Simulation summary

## α-quartz SiO2 (P3221)
LAK results
volume: 12.5 Å³ per atom
expt.: volume = 12.58 Å³/atom (298 K, diffraction)

## MnB$_{4}$ (Immm, #71), moments aligned in the same direction
GGA-PBEsol results
volume: 7.2 Å³ per atom
expt.: MnB4 (C2/m): volume = 7.33 Å³/atom (diffraction)

## Pt$_{2}$Co$_{2}$GeSi$_{3}$ (Pm, #6)
r²SCAN results
volume: 13.5 Å³ per atom

## TaMoNiAl (F-43m, #216), ε_[001] = +0.75%, uniaxial
vdW-DF-C09 results
volume: 14.6 Å³ per atom

## NbCo$_{3}$ (I4/mmm, #139), under an applied pressure of 6 GPa
MACE-MPA-0 (machine-learned potential) results
volume: 12.1 Å³ per atom

## Cs$_{2}$Cd$_{2}$AsBi (P4mm, #99)
HSE results
volume: 35.5 Å³ per atom

## K3RbCdP2 (R3m)
r²SCAN results
volume: 37.3 Å³ per atom

## Li3VO4 (I4/mmm)
PET-OMat-S (machine-learned potential) results
volume: 8.5 Å³ per atom
expt.: Li3VO4 (Pmn21): volume = 10.65 Å³/atom (diffraction)